formula & symmetry & system & theory & remark & calculated E$_{g}$ [eV] & expt. \\
\hline
monoclinic KO$_{3}$Cl & - & - & RPBE & - & 5.53 & band gap = 8.0 eV (reflection and photoemission yield spectra) \\
As2Se3 & - & sheet, +2.4% uniaxial strain along a shortest lattice vector, other dimensions held & GGA-PBEsol & - & 0.56 & - \\
β-AlGaO$_{3}$ & - & +1.2% biaxial strain parallel to (010) & PBE+D3 & - & 2.76 & AlGaO3 (alloy, R-3c): band gap = 6.45 eV (film, XPS energy-loss onset) \\
In3PAs2 & P63mc & - & r2SCAN+D3(BJ) & - & 0.42 & In3PAs2 (alloy, F-43m): band gap = 0.7 eV (0 K, transmission edge and photoluminescence) \\
cubic perovskite lead metastannate & #221 & - & GLLB-SC & - & 3.73 & PbSnO3 (Fd-3m): band gap = 2.8 eV (powder, UV-vis diffuse reflectance) \\
GeGa$_{2}$Te$_{4}$ & #166 & +3% uniaxial strain parallel to [0001] & rev-vdW-DF2 & - & 0.00 & - \\
ordered KBr$_{0.5}$I$_{0.5}$ & #123 & - & HSE & - & 5.16 & - \\
NiPt$_{2}$RuGe$_{4}$ & #6 & -4.5% uniaxial strain parallel to [010] & GGA-PBE & - & 0.00 & - \\
ordered In$_{0.75}$Al$_{0.25}$Sb & #8 & ordered Cm structure with 42% unlike-atom pairs & PBE0 & doubtful: the k-mesh, or the interpolation on it, may be too coarse & 1.20 & - \\
1T-hafnium disulfide & - & -3% biaxial strain parallel to (0001) & HSE03 & - & 1.10 & unstrained HfS2 (P-3m1): band gap = 2.0 eV (indirect) \\
Al$_{2}$InNSb$_{2}$ & #119 & - & HSEsol & - & 0.00 & - \\
TaLi$_{2}$AsO$_{6}$ & #148 & fixed Li$_{2}$TaNbO$_{6}$ cell & GGA-PBEsol & - & 2.15 & - \\
NaCl-type sodium bromide & - & +1.5% biaxial strain parallel to (001) & GW (G0W0@PBE) & - & 6.48 & unstrained NaBr (Fm-3m): band gap = 7.1 eV \\
GeHf$_{5}$N$_{8}$ & #6 & - & PBE0 & - & 3.05 & - \\
ordered Cd$_{0.4}$Hg$_{0.2}$Zn$_{0.4}$S & #8 & +1% uniaxial strain parallel to [010] & GGA-PBE & - & 0.92 & - \\
LuScBi$_{2}$O$_{6}$ & #156 & - & HSEsol & - & 2.63 & - \\